DFT results

Cu4Al3GaSe2Te6 (space group P1); DFT (PBEsol); volume: 25.5 Å³/atom
Pb4S3 (space group C2/m); DFT (PBEsol); volume: 26.3 Å³/atom
Pb2SnS3 (space group Imm2); r2SCAN meta-GGA; volume: 26.3 Å³/atom
tetragonal HfTa₂Si₂ (space group P4/mbm, no. 127); MACE-MPA-0 (machine-learned potential); volume: 16.2 Å³/atom
Zr3TaW8 (space group P3m1); EAM (force field); volume: 18.3 Å³/atom
HfTa3 (space group P4/mmm); SevenNet-0 (machine-learned potential); volume: 19.1 Å³/atom
orthorhombic Pd₃NiZn₂ (space group Cmmm, no. 65); PET-OMat-S (machine-learned potential); volume: 14.0 Å³/atom
cubic TiPdCuIn (space group F-43m, no. 216); DFT (PBEsol); volume: 15.4 Å³/atom
orthorhombic Cs₃RbBr₄F₄ (space group Amm2, no. 38); r2SCAN+D4; volume: 29.6 Å³/atom
orthorhombic EuZn₂ (space group Imma, no. 74); PET-OMat-S (machine-learned potential); volume: 22.4 Å³/atom
Si5C3 (space group P3m1); Tersoff (force field); volume: 12.1 Å³/atom
Co4W2Si3Ge (space group Amm2); DFT (PBEsol); volume: 12.4 Å³/atom
tetragonal SrAgAl₅Ga (space group P4mm, no. 99); HSE12s; volume: 20.5 Å³/atom
cubic LaYPdCu (space group F-43m, no. 216); r2SCAN meta-GGA; volume: 22.9 Å³/atom
LaPtGe2 (space group Cmcm); r2SCAN meta-GGA; volume: 21.2 Å³/atom
tetragonal Pd₄Ni (space group I4/mmm, no. 139); SevenNet-0 (machine-learned potential); volume: 14.6 Å³/atom
cubic Rb₂ReBr₆ (space group Fm-3m, no. 225); r2SCAN meta-GGA (remark: not the ground state); volume: 32.9 Å³/atom
monoclinic TiAl₂ (space group P2/m, no. 10); DFT (PBEsol); volume: 15.6 Å³/atom; vs observed: TiAl2 (Cmmm): volume 16.09 Å³/atom (diffraction)
monoclinic CaScCuSe₃ (space group P2₁/m, no. 11); r2SCAN meta-GGA; volume: 22.1 Å³/atom
BaIrAl4 (space group Pmma); HSE06 hybrid DFT; volume: 21.3 Å³/atom
rhombohedral NbSe₂H (space group R3m, no. 160); r2SCAN+D3(BJ); volume: 16.8 Å³/atom
monoclinic Cd₄ZnSTeSe₃ (space group C2, no. 5); DFT (PBEsol); volume: 27.4 Å³/atom
ilmenite-type MgGeO₃; SevenNet-0 (machine-learned potential); volume: 10.1 Å³/atom; vs observed: volume 9.67 Å³/atom (diffraction)
rock-salt DySe; SevenNet-0 (machine-learned potential); volume: 23.9 Å³/atom